Computed values

## eta-Fe₅Si₃, -1% biaxial strain in the (0001) plane
PW91 results
density of states within about 0.4 eV of the Fermi level: 0.920 states/eV per atom
spin polarisation near the Fermi level: -33.43 %
largest spin moment on one atom: 1.670 μB
lab value: unstrained Fe5Si3 (Mn5Si3 type, P63/mcm): ordered moment = 1.05 μB (for Fe, one of two inequivalent Fe sites)

## manganese tetraphosphide (MnP₄) in I4/mmm, no. 139, started as I4/mmm
DFT-PBEsol results
remark: not the ground state
density of states within about 0.2 eV of the Fermi level: 0.506 states/eV per atom
spin polarisation near the Fermi level: -10.75 %
largest spin moment on one atom: 1.648 μB

## Co in Fm-3m
LAK results
volume: 12 Å³/atom
lab value: volume = 11.13 Å³/atom (291 K, diffraction)

## α-NaOH in Cmcm, +1.8% shear strain between [100] and [010]
DFT-PBE results
mean electron mass: 0.49 m_e

## cesium hexabromostannate (Cs₂SnBr₆) in Fm3̄m, no. 225, on the lattice of Cs2SnI6
DFT-PBE results
mean electron mass: 0.74 m_e

## TiNbCN in P4/mmm, no. 123
rev-vdW-DF2 results
elastic constant C13: 134.5 GPa
elastic constant C33: 643.6 GPa
elastic constant C44: 164.9 GPa
Poisson's ratio (Hill average): 0.231
longitudinal speed of sound in a polycrystal: 9.160 km/s
transverse speed of sound in a polycrystal: 5.417 km/s
lab value: TiNbCN (alloy, Fm-3m): Poisson's ratio = 0.22 (sound velocity)

## LaAs2FeO6 in R3m
DFT-PBE results
hole mass (harmonic mean over directions): 1.079 m_e
largest spin moment on one atom: 3.925 μB

## La₂Ba₂CuO₆ in I4/mmm, no. 139, on the lattice of Tl2Ba2CuO6
DFT-PBE results
mean distance to the nearest neighbour: 2.215 Å
mean distance from the La site to its 2 nearest neighbours: 2.258 Å

## neodymium cobaltite (NdCoO₃) in Pm3̄m, no. 221
PET-OMat-S (machine-learned potential) results
volume: 11 Å³/atom
lab value: volume = 10.72 Å³/atom (diffraction)

## CdMnO₂ in R3̄m, no. 166, +1.2% biaxial strain in the (0001) plane
SevenNet-l3i5 (machine-learned potential) results
volume: 13 Å³/atom

## ordered Si₁.₅Ge₀.₅C in P3m1, no. 156
DFT-PBEsol results
remark: doubtful
density of states within about 0.4 eV of the Fermi level: 0.148 states/eV per atom

## orthorhombic silicon diselenide in Ibam, no. 72, +3% biaxial strain in the (100) plane
PBEsol+D3(BJ) results
mean electron mass: 0.73 m_e